Simulation summary

Compound; Symmetry; Case; measured; Functional; Remark; Result
Ti; P6/mmm; -; Ti (P63/mmc): volume = 17.66 Å³/atom (diffraction); PET-OMat-S (machine-learned potential); -; cell volume per atom 17.1 Å³ per atom
layered LiTiO2; -; -; -; DFT (PBEsol); -; "total density of states (TDOS) at E_F 0.375 states/eV per atom; average Fermi velocity 4.530 10⁵ m/s"
3R-silver nickelate; R-3m; -2.4% [11-20] uniaxial strain; unstrained AgNiO2 (2H delafossite, charge-ordered tripled cell, P6322): ordered moment = 1.552 μB (for Ni, 4 K, neutron powder diffraction); DFT (PBE); -; "electronic density of states near the Fermi level (within about 0.2 eV) 0.458 states/eV per atom; average Fermi velocity 2.348 10⁵ m/s; spin polarization near the Fermi level 68.14 %; largest local magnetic moment (spin contribution) 0.691 μ_B; strain energy per atom 1.459 meV atom⁻¹; σ (uniaxial, tension positive) -1.747 GPa"
monoclinic TiSn3Se8; P2/m; under biaxial strain of +2.25% in the (100) plane; -; r2SCAN+D3(BJ); -; "a 5.997 Å; b lattice parameter 7.725 Å; c-axis length 6.697 Å; crystallographic density D_x 5.543 g/cm^3; mean NN distance 2.656 Å; d_min(Sn–first shell) 2.709 Å"
BiSi3; Im-3m; +1% biaxial strain in the (001) plane; -; r2SCAN meta-GGA; -; cell volume per atom 21.2 Å³ per atom
YGa3; Pm-3m; -; -; SCAN; doubtful; average Fermi velocity 7.958 10⁵ m/s
cristobalite-like boron phosphate; -; under biaxial strain of +2.25% in the (001) plane; -; MACE-MPA-0+D3(BJ) (machine-learned potential); without LO-TO splitting; maximum zone-center phonon frequency (no LO-TO splitting) 1089 cm⁻¹
rhombohedral ZnNi3O4; R-3m; +2% biaxial strain parallel to (0001), zero out-of-plane strain; -; vdW-DF; -; net magnetic moment μ 0.00 Bohr magnetons per atom